Simulation summary

Task: estimate the GGA-PBE result for L10 MnNi in P4/mmm, no. 123.
Answer: lattice constant a 2.890 Å, lattice constant c 2.980 Å, density 7.581 g/cm³, mean distance to the nearest neighbour 2.529 Å and shortest distance between two atoms 2.529 Å
In the lab, MnNi (P4/mmm) shows a = 2.61, c = 3.49 Å (diffraction).

Task: estimate the r²SCAN+D3(BJ) result for an ultrathin sheet of trigonal GaInSe2 in P3m1, no. 156 (number of layers: 4) (remark: doubtful).
Answer: electron affinity 4.99 eV

Task: estimate the r²SCAN result for a (100) slab of orthorhombic Cd3SSe2 in Imm2, no. 44 (slab thickness = 8.6 Å).
Answer: electron affinity 4.28 eV

Q: What does GGA-PBE give for the (110) surface of Co2FeSi in Fm-3m (4.0 Å film)?
A: The surface energy is 1.97 J/m².

Task: estimate the LDA result for a (10-10) slab of hexagonal GeRuSc in P-62m, no. 189 (slab thickness = 5.9 Å).
Answer: work function 4.10 eV

Q: What does GGA-PBE give for a neutral vacant Li site (site 1 of 2) in rhombohedral Li2NbO6Ta in R3, no. 146 (40-site supercell)?
A: The calculated widest gap near the Fermi level is 3.402 eV and the calculated gap between filled and empty levels is 0.000 eV.

Q: What does PBE+D3 give for a (11-20) slab of trigonal Al2InP3 in P3m1, no. 156 (slab thickness = 4.0 Å) (remark: doubtful: it includes the strain energy of another functional's geometry)?
A: The surface energy is 0.78 J/m².

Q: What does r²SCAN give for a neutral Li interstitial in CSi9 in I-4m2 (50-atom cell)?
A: The density of states within about 0.4 eV of the Fermi level is 0.083 states/eV per atom.

Task: estimate the GGA-PBEsol result for monoclinic As3Be2PSi2 in Pm, no. 6.
Answer: lattice constant a 6.409 Å, lattice constant b 3.727 Å and lattice constant c 6.450 Å

Q: What does GGA-PBEsol give for a (001) surface slab of nickel germanide (thickness ~9 Å, Al replacing the outermost Ge atoms)?
A: The mean distance to the nearest neighbour is 2.320 Å, the height between the outermost atoms is 7.059 Å and the distance from a replaced site to the nearest atom of the rest of the film is 2.313 Å.

Task: estimate the GGA-PBEsol result for Ge substituting for Si (10-fold site) in CoNiSi4 in R-3m (1 in 16).
Answer: density of states within about 0.4 eV of the Fermi level 0.200 states/eV per atom

Task: estimate the GGA-PBEsol result for Pt2Sn3 in P63/mmc.
Answer: density of states within about 0.2 eV of the Fermi level 0.326 states/eV per atom